* Al<sub>3</sub>B<sub>5</sub>As<sub>8</sub> (space group Pm): r2SCAN+rVV10 (remark: doubtful: it includes the strain energy of another functional's geometry) ΔH<sub>f</sub> 0.07 eV per atom
* ordered Hg<sub>0.5</sub>Zn<sub>0.5</sub>S (space group P6<sub>3</sub>mc), [11-20] axis strained by +2.4%, remaining dimensions unchanged: r2SCAN ΔE vs. the undeformed cell 3.565 meV per atom, applied uniaxial stress (σ > 0 for tension) 2.075 GPa
* Sn5SiGe6 (space group P3m1), +1% biaxial strain in the (11-20) plane: GFN1-xTB (tight binding) ΔE vs. the undeformed cell 1.748 meV per atom, mean biaxial stress (tension positive) 1.043 GPa
* rock-salt magnesium telluride: PBE+D3(BJ) calculated band gap 0.45 eV [measured: MgTe (phase not stated): band gap = 3.6 eV]
* ordered Hf<sub>0.5</sub>Zr<sub>0.5</sub>Cl<sub>4</sub> (space group P2), biaxial ε<sub>∥</sub> = +3%, (001) plane: rev-vdW-DF2 cell volume per atom 28.4 A^3/atom
* SnBi<sub>2</sub>Te<sub>4</sub>, 2D form: rev-vdW-DF2 electron affinity χ 4.44 eV
* ScSn<sub>2</sub>TaO<sub>6</sub> (space group Pmm2): PBE (remark: doubtful) hole effective mass m<sub>h</sub>* harmonically averaged over directions 0.514 m_e
* Ga2Te3 (space group R-3m): PBE+D3(BJ) density of electronic states g(E) within roughly 0.2 eV on either side of the Fermi level 0.345 states/eV per atom
* AlVSe4, sheet, +1.5% biaxial strain in its plane: PBEsol ⟨d<sub>NN</sub>⟩ 2.484 Å, vertical distance between the top and bottom atoms 3.018 Å, shortest center-to-vertex distance in the V coordination polyhedron 2.479 Å, longest center-to-vertex distance in the V coordination polyhedron 2.480 Å
* Na<sub>2</sub>PO<sub>8</sub>F (space group P3): PBEsol (remark: doubtful) density of electronic states g(E) within roughly 0.4 eV on either side of the Fermi level 0.818 states/eV per atom
* tungsten(IV) sulfide, 2D form: PBEsol unit cell dimension a 3.154 Å, unit cell dimension b 5.655 Å, ⟨d<sub>NN</sub>⟩ 2.407 Å, vertical distance between the top and bottom atoms 3.479 Å, shortest center-to-vertex distance in the W coordination polyhedron 2.384 Å, longest center-to-vertex distance in the W coordination polyhedron 2.747 Å
* antiferrodistortive strontium titanium trioxide: LDA cell volume per atom 11.5 A^3/atom [measured: volume = 11.84 Å³/atom (diffraction)]